Calculated properties

scandium indium gallium nitride Sc₂InGa₂N₅ [Immm], at 6 GPa
functional: PBE
theoretical direct band gap: 1.626 eV

hafnium zirconium oxide HfZrO₄ [Pc], +2.4% uniaxial strain along [010]
functional: HSE06@PBE
theoretical direct band gap: 6.230 eV

S1 Se1 Zn2 [P3m1], +1% uniaxial strain along [11-20]
functional: HSE06@PBE
theoretical direct band gap: 2.353 eV

yttrium scandium gallium nitride YScGaN₃ [P3m1], on the lattice of YScInN3
functional: PBEsol
theoretical direct band gap: 1.860 eV

Se [P3₁21], +1.5% uniaxial strain along [0001]
functional: PBE+D3(BJ)
remark: doubtful: the k-points may have missed a band edge, or a crossing of bands
theoretical direct band gap: 0.360 eV
experiment: unstrained Se (P3221): smallest direct gap 1.95 eV (at an unstated temperature)

Pb2HfTiO6 [P4/mmm]
functional: revPBE
theoretical direct band gap: 1.698 eV

Ge2 S1 Se1 [Pmc2₁]
functional: HSE06@PBE
theoretical direct band gap: 1.719 eV
experiment: Ge2 S1 Se1 (alloy, Pnma): smallest direct gap 1.38 eV (polarised absorption and photoreflectance)

Si5P6O25 [R-3]
functional: HSE06@PBE
theoretical direct band gap: 7.591 eV

FeOCl-type TiNBr, +1.5% biaxial strain in the (001) plane
functional: HSEsol
theoretical direct band gap: 1.393 eV

strontium hafnium titanium oxide Sr₃HfTi₂O₉ [P4/mmm], +6.75% shear strain between [100] and [001]
functional: HSEsol
remark: doubtful: the cell may not be fully relaxed
theoretical direct band gap: 3.314 eV

magnesium arsenide Mg₃As₂ [Pn3̄m]
functional: PW91
theoretical direct band gap: 0.503 eV
experiment: Mg3As2 (cubic, Ia-3): band gap 2.6 eV

Ba1 Cd1 F1 P1 [P4/nmm]
functional: B3LYP
theoretical direct band gap: 2.309 eV